Simulation summary

When GeSe2 (I41/acd, tetragonal) is calculated with HSE06+D3, the calculated direct gap Eg^dir is 2.48 eV, the calculated Eg (with SOC) is 2.47 eV, the mass density is 3.90 g/cm^3 and the formation energy ΔEcp relative to the most competing phases is 115 meV per atom. When GeSe2 (P21/c) is measured, the band gap is 2.5 eV (crystalline) and the band gap is 2.74 eV (at an unstated temperature). When GeSe2 (amorphous) is measured, the density is 4.16 g/cm³ (293 K).
We ran AMSET without the carriers' screening of phonons (r2SCAN's bands fitted to HSE06's, with spin-orbit coupling) on Sb2TeSe2 (P-3m1, trigonal) (temperature: 600, bands: hse06, carriers: holes, doping: 19) and found that its hole POP scattering rate at 600 K (undoped crystal) is 144.1 per ps and its Seebeck coefficient calculated with AMSET at 600 K and a hole concentration of 10¹⁹ cm⁻³ is 398 μV/K.
When NaAsP2S6 (P1) is calculated with r2SCAN, the r2SCAN-calculated ε_inf is 5.56.
We ran r2SCAN on Fe4CoRh (P3m1) and found that its volume is 12 Å3/atom.
We ran PBEsol on the (0001) facet of Sn3AsTe2 (P-3m1, trigonal) and found that its work function φ is 4.3 eV.
We ran PBEsol on the (210) surface of Ti2WRe (Fm-3m) and found that its surface energy is 2.8 J/m².
We ran a fit to the RPA's screening (on r2SCAN's bands) on MgLi2Se2 (R3m, rhombohedral) and found that its screening wave vector is 1.16 Å⁻¹.
We ran the Bethe-Salpeter equation (on r2SCAN's bands) on PdGeS3 (C2/m, monoclinic) and found that its BSE binding energy of the lowest singlet exciton is 0.282 eV and its energy spacing from the lowest singlet exciton (S1) to the first nondark one is 196 meV.